DFT results

With r2SCAN+rVV10, we obtain for rock-salt SrTe in Fm-3m an E$_f$ of -2.04 eV per atom.
Calculations on Pr$_2$O$_2$Te in I4/mmm with DFT (r2SCAN) yield a modulus of rigidity (G) of 37 GPa and a modulus of elasticity in tension of 96 GPa.
Calculations on BeGeSi$_{29}$N$_{40}$ in Pm with DFT (r2SCAN) yield an average volume per atom of 10.3 Å³/atom.
With hybrid DFT (HSE06), we obtain for Rb7BaSbTe3 in Immm a computed E$_g$ of 1.43 eV.
Calculations on ScNb$_3$O$_6$ in P6$_3$22 with r2SCAN0 yield an E$_f$ of -3.01 eV per atom.
With hybrid DFT (HSE06), we obtain for TlI-type SnS a computed E$_g$^dir of 1.11 eV and a computed band gap including spin-orbit coupling of 0.55 eV. In the lab, SnS (Pnma) shows a band gap of 1.1 eV. In the lab, SnS (orthorhombic puckered-layer (Pmcn), Pnma) shows a smallest direct gap of 1.28 eV (300 K, polarized reflection/transmission).
Calculations on PbBiO$_2$(IO$_3$) in Aem2 with r2SCAN+rVV10 yield an average volume per atom of 18.2 Å³/atom.
Calculations on ordered Mg$_{0.8}$Zn$_{0.2}$Se in R3m with r2SCAN+rVV10 yield a bulk modulus K of 53 GPa.